At the PBE+rVV10L level, ZrRu₃C (Pm-3m) (4 GPa) (remark: without LO-TO splitting) shows a maximum zone-center phonon frequency (no LO-TO splitting) of 545 1/cm. In the lab, CdS (F-43m) shows a volume of 24.81 Å³/atom (diffraction). At the LDA level, hawleyite (cadmium sulfide) shows a volume per atom of 24.2 Å3/atom. According to PBEsol, YPdSb (F-43m) (with the lattice vectors of YNiSb) has a G_VRH of 64.52 GPa, a Hill-averaged Young's modulus of 170.9 GPa, an elastic stiffness constant C11 of 247.9 GPa, an elastic stiffness constant C12 of 119.9 GPa and an elastic stiffness constant C44 of 64.87 GPa. At the HSE06@PBE level, Rb₂O₆IBr (R3m) shows a computed Eg of 4.63 eV. At the MACE-MPA-0 (machine-learned potential) level, Cd4Mg2S3Se3 (P3m1) shows a volume per atom of 27.2 Å3/atom. As measured, MnZn3 (Pm-3m) has a volume of 14.38 Å³/atom (diffraction). At the PBEsol level, MnZn₃ (Cmmm) (remark: not the ground state) shows a volume per atom of 13.3 Å3/atom. According to PBE+D3(BJ), TaIrTe₄ (tantalum iridium telluride) (Pmn2₁) (biaxially strained by +2% in the (001) plane) has a volume per atom of 25.7 Å3/atom. According to HSE06, AlSbO4 (P3121) has a computed Eg of 4.42 eV. According to HSEsol, B₂NP (P3m1) has a computed Eg of 1.13 eV. At the vdW-DF-cx level, HfTaTi₂Si₄ (Pmm2) (3 GPa) shows a volume per atom of 15.2 Å3/atom. According to PBEsol, YAgTe₂ (P-42₁m) (remark: doubtful) has a mean electronic dielectric constant ε∞ of 12.14 and a n∞ (orientational average) of 3.485. According to PBEsol, AgCuO₄ (Amm2) (5 GPa) has a distance from Ag to its farthest first-shell neighbor of 2.180 Å and a relative volume change of -5.606 %. At the r²SCAN level, Sb₂SSeI₂ (P2₁/m) shows a reciprocal of the direction-averaged inverse hole effective mass of 1.278 m_0. According to PBEsol, InGa2P3 (I-4m2) has an elastic stiffness constant C33 of 120.6 GPa, an elastic stiffness constant C44 of 55.57 GPa, a ν (Hill average) of 0.263, an empirical Vickers hardness estimate of 6.623 GPa, a vL (polycrystal) of 5.553 km s⁻¹ and a S-wave velocity of the polycrystalline material of 3.151 km s⁻¹. At the HSE06@PBE level, NaLiClBr (R3m) (0.5 GPa) shows a computed direct band gap of 5.649 eV. According to PBE, Ag₂BC₂ (I4/mmm) has a volume per atom of 13.2 Å3/atom. At the PBE level, InGaBi2 (P4/mmm) shows a volume per atom of 28.1 Å3/atom. According to MACE-MPA-0 (machine-learned potential), Pb₂HfTiO₆ (R3m) (remark: without LO-TO splitting) has a maximum zone-center phonon frequency (no LO-TO splitting) of 766 1/cm. At the LDA level, SnBi₂Se₂Te₂ (R3m) shows a volume per atom of 29.5 Å3/atom. At the MACE-MPA-0 (machine-learned potential) level, Zr₃N₂O₃ (Cmc2₁) shows a volume per atom of 14.8 Å3/atom. In the lab, LuSe (Fm-3m) shows a volume of 21.67 Å³/atom (diffraction). According to PET-OMAD-S (machine-learned potential), rock-salt LuSe (Fm-3m) has a volume per atom of 22.0 Å3/atom. At the revPBE+D3(BJ) level, Cd₃ZnSe₄ (Cm) shows an electron effective mass m* of 0.07 m_0. At the HSE06@PBE level, a freestanding sheet of MoSeTe (under an in-plane biaxial strain of -2.4%) (remark: doubtful) shows an ionisation energy of 5.56 eV. At the PBE level, Mg4Pt4NiSn6 (R3m) shows a highest spin moment of any atom of 0.000 μB. According to PBE, TiWAl2Co2 (Pm) has a DOS within ~0.4 eV of EF of 1.068 states/eV per atom and an energy relative to the Imm2 ordering of 19.46 meV/atom. As measured, Nd2O3 (P-3m1) has an ordered moment of 1.87 μB (for Nd, give or take 0.1, at 0.28 K, by neutron diffraction, on a polycrystal). At the PBEsol level, hexagonal neodymium oxide shows a highest spin moment of any atom of 2.826 μB. At the optB86b-vdW level, ScAlN₂ (P4/mmm) shows an electron effective mass m* of 0.23 m_0. According to GFN1-xTB (tight binding), GeSi7C8 (P3m1) has an electron effective mass m* of 0.60 m_0. At the r²SCAN level, TiTaWCo₉ (P3m1) (uniaxial strain ε = -2.4% along [0001]) shows an a-axis length of 5.072 Å, a c-axis length of 6.031 Å, a crystal density of 11.65 g/cm^3, a mean nearest-neighbor separation of 2.472 Å, a shortest bond length from Co to its first coordination sphere of 2.466 Å and a distance from Co to its farthest first-shell neighbor of 2.558 Å. At the PBEsol level, Ni₃Au₃Sn₂ (Pm) (biaxially strained by +0.5% in the (001) plane) shows an a-axis length of 5.521 Å, a lattice constant b of 4.250 Å, a c-axis length of 5.504 Å, a crystal density of 13.51 g/cm^3, a mean nearest-neighbor separation of 2.612 Å and a shortest bond length from Sn to its first coordination sphere of 2.547 Å. According to PBEsol, Ba₂Ca₃As₂O₂ (I4/mmm) has a θD from the mean sound velocity of 294.7 K. At the PBEsol level, BaSrTiSnO6 (F-43m) shows a volume per atom of 13.0 Å3/atom.